{"compound": "L-cysteine form I (C3H7NO2S)", "method": "r2SCAN+D3(BJ)", "formation energy [eV per atom]": -0.49, "experiment": "formation enthalpy = -534.1 kJ/mol (quoted from NIST WebBook)"}
{"compound": "hexagonal Se6 Te2 V1 W3", "space_group": "P-6m2", "method": "mBEEF", "remark": "doubtful: it includes the strain energy of another functional's geometry", "formation energy [eV per atom]": -0.41}